Simulation summary

In experiments on CoSi2 (Fm-3m), the volume is 12.87 Å³/atom (diffraction). Within HSEsol, fluorite-type cobalt disilicide (No. 225) is found to have a volume of 12 Å³/atom.
When Be3Al2Si6O18 (P6/mcc) is measured, the volume is 11.64 Å³/atom (diffraction). Within PBE0, Be₃Al₂Si₆O₁₈ beryl is found to have a volume of 12 Å³/atom.
In the lab, AlBr3 (P21/c) shows a volume of 33.86 Å³/atom (diffraction). Within PET-OMATPES (a learned potential that was trained on r²SCAN), at its own relaxed structure and not DFT's, aluminium bromide (No. 14) is found to have a volume of 35 Å³/atom.
Experiment gives AlSb (F-43m) a volume of 28.86 Å³/atom (diffraction). aluminium antimonide was studied in B3LYP, where its volume equals 30 Å³/atom.
When AgAuTe4 (P2/c) is measured, the volume is 27.76 Å³/atom (diffraction). sylvanite (AgAuTe₄) was studied in vdW-DF-cx, where its volume equals 27 Å³/atom.
Within r2SCAN, C15 ScAl2 (Fd-3m) is found to have a volume of 18 Å³/atom.
In experiments on PdS2 (Pbca), the volume is 18.99 Å³/atom (diffraction). orthorhombic palladium disulfide (No. 61) was studied in r²SCANh, where its volume equals 20 Å³/atom.
vacancy-ordered double perovskite rubidium hexabromostannate(IV) (No. 225) was studied in B3LYP, where its volume equals 39 Å³/atom.